wurtzite Si0.5Ge0.5(10-10) surface, 16.9 Å thick hydrogen-passivated film
functional: HSE06@PBE
electron affinity: 3.38 eV

Sc2ZrAs2S2 (space group Pmmm), N substituting for S (next to 2 Sc and 2 Zr), 1 in 8
functional: LDA
density of states within about 0.4 eV of the Fermi level: 0.368 states/eV per atom

TaNb2N3 (space group #187), neutral vacancy on the nitrogen sublattice (VN) (next to 6 Nb), 24-atom supercell, referenced to the pure elements
functional: PET-MAD-S 1.6 (machine-learned potential)
formation energy: 3.44 eV

GeGaSbTe4 (space group R3m), sheet, 1 layer
functional: r²SCAN
remark: doubtful
density of states within about 0.2 eV of the Fermi level: 0.582 states/eV per atom

cubic SrF2(111) surface, thickness t = 6.7 Å
functional: PBE+D4
remark: doubtful: it includes the strain energy of another functional's geometry
surface energy: 0.41 J/m²
experiment: surface energy 0.42 J/m² (single crystal, (111) face, cleavage)

Li8Cd4Sn3Pd (space group #221)
functional: PBEsol
formation energy: -0.33 eV per atom

CoCu (space group #187), neutral vacancy on the copper sublattice (VCu), in the copper-rich limit, using a cell of 36 atoms
functional: PET-OMat-S (machine-learned potential)
formation energy: 1.07 eV

β-RuP4 (space group P-1)
functional: LDA
remark: doubtful: it includes the strain energy of another functional's geometry
formation energy: -0.52 eV per atom

ilmenite-type MgGeO3 (space group #148)
functional: rigid-ion Morse (force field)
volume: 9.9 Å³ per atom
experiment: volume 9.67 Å³/atom (diffraction)

Fe8Co4Ni3Pd (space group #25)
functional: PBEsol
volume: 11.1 Å³ per atom

MoAl5 (space group #182), neutral vacancy on the aluminum sublattice (VAl) (site 3 of 3), in the aluminum-rich limit, using a cell of 36 atoms
functional: PBE
formation energy: 2.00 eV

ordered Ge0.2Si0.8C (space group #119)
functional: PET-OMat-S (machine-learned potential)
volume: 10.8 Å³ per atom

MoSeTe (space group R3m)
functional: LDA
bulk modulus: 55 GPa

SnSSe (space group Imma), neutral Sn interstitial, 24-atom cell, from the pure elements
functional: r2SCAN+rVV10
remark: doubtful: it includes the strain energy of another functional's geometry
formation energy: 0.35 eV

VTiCN (space group #160), niobium substitutional on titanium (Nb_Ti), site fraction 1/7
functional: PET-OMat-S (machine-learned potential)
substitution energy: 1.31 eV

Mg2Hg (space group #62), aluminum substitutional on mercury (AlHg), site fraction 1/8
functional: PET-OMat-S (machine-learned potential)
substitution energy: 0.77 eV

MnS (space group #166), neutral boron in an interstitial position (B_i), 28-atom supercell
functional: PBEsol
largest shift of a host atom: 1.543 Å

Au2O3 (space group Fdd2), (010) surface, 9.6 Å film
functional: PBE
remark: doubtful: it includes the strain energy of another functional's geometry
surface energy: 1.32 J/m²

w-BN(11-20) surface, thickness t = 8.9 Å
functional: PBE
ionization energy: 6.62 eV

rutile SnO2 (space group P42/mnm), P substituting for O, 1 in 16
functional: MACE-MPA-0 (machine-learned potential)
substitution energy: 6.43 eV

W4S5Se3 (space group P1), neutral W vacancy (site 1 of 4), 24-atom cell, from the pure elements
functional: PBE+D3(BJ)
formation energy: 5.22 eV

ordered Sb2S0.5Se1.5Te (space group #8)
functional: GLLB-SC
hole mass (harmonic mean over directions): 0.700 m_e

TiMoN2 (space group P-3m1), (10-10) surface, 9.9 Å film
functional: PBE
mean distance to the nearest neighbour: 2.088 Å
distance between the film's outermost nuclei: 8.690 Å
shortest distance between two atoms: 1.974 Å

NbP (space group #109), neutral phosphorus on the niobium site (PNb), in the niobium-rich limit, using a cell of 36 atoms
functional: SevenNet-0 (machine-learned potential)
formation energy: 4.45 eV